Crystal; Symmetry; System; Functional; Remark; Result; experimental value
trigonal Te; -; +2.25% uniaxial deformation along [1-100]; PBEsol+D3(BJ); doubtful: the gap is so narrow that the bands may be crossed or inverted; calculated Eg^dir 0.076 eV; unstrained Te (P3121): band gap 0.33 eV (0 K)
BaPbTi2O6; P4mm; -; WC; doubtful; electron band mass 0.74 mₑ; -
WMoGeSi3; Amm2; -2.25% uniaxial deformation along [010]; DFT-PBE; -; "distance from Ge to its farthest first-shell neighbor 2.683 Å; average lateral strain 0.342 %"; -
HfO2; P4_2/mnm; cell parameters taken from NbO2; DFT-PBEsol; -; calculated bandgap energy 3.31 eV; unstrained HfO2 (phase not stated): band gap 5.8 eV
InGaAl2O6; Cm; -3% equibiaxial strain in (010), other strain components zero; DFT-PBEsol; -; "strain energy Es 24.70 meV/atom; direction-averaged in-plane stress σip (positive for tension) -12.75 GPa"; -
CuGe2Zn3O6; P4mm; cell parameters taken from CuGe2Sn3O6; DFT-PBE; -; magnetic moment 0.01 μ_B/atom; -
NaFeVO4; Cmcm; -; PBE+U; -; formation energy per atom -2.15 eV atom⁻¹; -
ZrCuSi2; P4/nmm; -2% biaxial strain in the (001) plane; PW91; -; DOS within ~0.2 eV of EF 0.361 states/eV per atom; -
Rb2LiOs2O6; R-3; -; DFT-PBEsol; -; max. atomic spin moment ms 0.385 Bohr magnetons; -
ordered Ru2Si0.25Ge0.75; P-6m2; -; DFT (r2SCAN); doubtful: the average over energy may be far from the value at the Fermi level itself, and can even change the other way; DOS within ~0.4 eV of EF 0.935 states/eV per atom; -
ordered NbAs0.125P0.875; C2; +1% uniaxial deformation along [100]; DFT-PBE; -; "strain energy Es 1.750 meV/atom; σ (uniaxial, tension positive) 3.540 GPa"; -
HfMoSi2C4; P3m1; -; DFT-PBE; doubtful; DOS within ~0.2 eV of EF 0.258 states/eV per atom; -
TaWRu2Co2; Imm2; -; DFT-PBEsol; doubtful; max. atomic spin moment ms 0.263 Bohr magnetons; -
rock-salt HfN; Fm-3m; -; DFT (LDA); -; atomic volume 11.1 A^3/atom; volume 11.53 Å³/atom (diffraction)
TiSiO4; Cmmm; -; PET-OMat-S (machine-learned potential); -; atomic volume 9.4 A^3/atom; -
AgCuCl2; R-3m; -; LAK; doubtful: it includes the strain energy of another functional's geometry; formation energy per atom -0.66 eV atom⁻¹; -
ordered AlP0.5Sb0.5; R3m; -; PET-MAD-S 1.6 (machine-learned potential); -; atomic volume 24.8 A^3/atom; -
TaP; P-6m2; -; DFT (r2SCAN); -; "lattice parameter a 3.318 Å; unit-cell parameter c 3.315 Å; crystal density 11.13 g/cm³; mean NN distance 2.533 Å; minimum nearest-neighbour distance for Ta 2.533 Å"; TaP (tetragonal, I41md): density 11.15 g/cm³
CuO; -; ultrathin sheet, -1.2% in-plane uniaxial strain perpendicular to the shortest lattice vector; DFT-PBEsol; doubtful; strain energy Es 1.181 meV/atom; -
ordered Hg0.5Zn0.5S; P3m1; -; PET-MAD-S 1.6 (machine-learned potential); -; lowest Γ-point phonon frequency excluding acoustic modes (imaginary reported as negative) 37.71 cm^-1; -
B7N2P3As2; Imm2; -; PET-OMat-S (machine-learned potential); -; formation energy per atom -0.10 eV atom⁻¹; -
In2Al2N3As; Pm; shear strain of +1.12% between the [100] and [010] directions; DFT-PBEsol; -; "strain energy Es 0.269 meV/atom; shear stress σs 0.503 GPa"; -
SnGeSe2; Pmn21; -; hybrid DFT (HSE06); -; calculated Eg^dir 1.353 eV; -
NaZn2Ta3O10; P4/mmm; -; DFT (r2SCAN); -; formation energy per atom -2.29 eV atom⁻¹; -
GaAlPSb; R3m; +3% biaxial strain in the (10-10) plane; DFT-PBEsol; -; lowest Γ-point phonon frequency excluding acoustic modes (imaginary reported as negative) 70.93 cm^-1; -
ordered Ga0.25Al0.75N; C2/m; -; DFT-PBEsol; -; calculated Eg^dir 2.716 eV; Ga0.25Al0.75N (alloy, wurtzite, P63mc): band gap 5.25 eV (film, 300 K, deep-UV photoluminescence)
CsCl-type AuZn; -; -; SCAN; without LO-TO splitting; highest-frequency Γ mode without LO–TO splitting 136 cm^-1; -
Mn6GaAgN2; Fm-3m; -; DFT-PBE; -; "DOS within ~0.2 eV of EF 0.759 states/eV per atom; spin polarisation in the vicinity of the Fermi level -9.60 %; max. atomic spin moment ms 1.406 Bohr magnetons"; -
TiVO3; R-3; +2% equibiaxial strain in (0001), other strain components zero; DFT-PBE; not the ground state; "max. atomic spin moment ms 1.603 Bohr magnetons; strain energy Es 10.15 meV/atom; direction-averaged in-plane stress σip (positive for tension) 7.968 GPa"; -
Ge8SSe3Te4; C2/m; -; DFT-PBEsol; -; "crystal density 6.080 g/cm³; mean NN distance 2.801 Å; lattice parameter a 13.94 Å; b-axis lattice constant 8.083 Å; unit-cell parameter c 6.999 Å; conventional-cell β 109.5 degrees"; -
HfTaPd2Si4; Pm; under biaxial strain of +2% in the (100) plane; DFT-PBE; -; calculated bandgap energy 0.00 eV; -
ordered Mg0.6Zn0.4S; Immm; -; PBE+D3(BJ); -; calculated Eg^dir 1.475 eV; -